Simulation summary

- HgZnTe2 (space group Pmc21): r2SCAN with spin–orbit coupling r2SCAN-calculated gap including spin-orbit effects 0.36 eV
- MgInAlTe4 (space group I-4): r2SCAN with spin–orbit coupling r2SCAN-calculated gap including spin-orbit effects 1.53 eV
- CaY2S4 (space group Cmcm): r2SCAN with spin–orbit coupling r2SCAN-calculated gap including spin-orbit effects 1.70 eV
- K2CaZn2O4 (space group C2/m): r2SCAN with spin–orbit coupling r2SCAN-calculated gap including spin-orbit effects 2.45 eV
- Ba3SrTe4 (space group Cmmm): r2SCAN with spin–orbit coupling r2SCAN-calculated gap including spin-orbit effects 1.71 eV
- BaSrMgAsP (space group Cmc2_1): r2SCAN with spin–orbit coupling r2SCAN-calculated gap including spin-orbit effects 1.51 eV
- Bi2OS2 (space group Cmc2_1): r2SCAN with spin–orbit coupling r2SCAN-calculated gap including spin-orbit effects 1.00 eV [experimental value: Bi2OS2 (P4/nmm): optical gap = 0.99 eV (from a Tauc plot that assumes a direct transition, at an unstated temperature, by diffuse reflectance, on a powder)]
- SrAg2Se2 (space group R-3m): r2SCAN with spin–orbit coupling r2SCAN-calculated gap including spin-orbit effects 0.33 eV
- NaPb2AcS4 (space group I4/mmm): r2SCAN with spin–orbit coupling r2SCAN-calculated gap including spin-orbit effects 0.43 eV
- C4HF3N2O (space group P2_1/c): r2SCAN with spin–orbit coupling r2SCAN-calculated gap including spin-orbit effects 3.27 eV
- Tl2SiF6 (thallium(I) hexafluorosilicate) (space group Fm-3m): r2SCAN with spin–orbit coupling r2SCAN-calculated gap including spin-orbit effects 5.12 eV
- AgZn2BO4 (space group I-42m): r2SCAN with spin–orbit coupling r2SCAN-calculated gap including spin-orbit effects 0.92 eV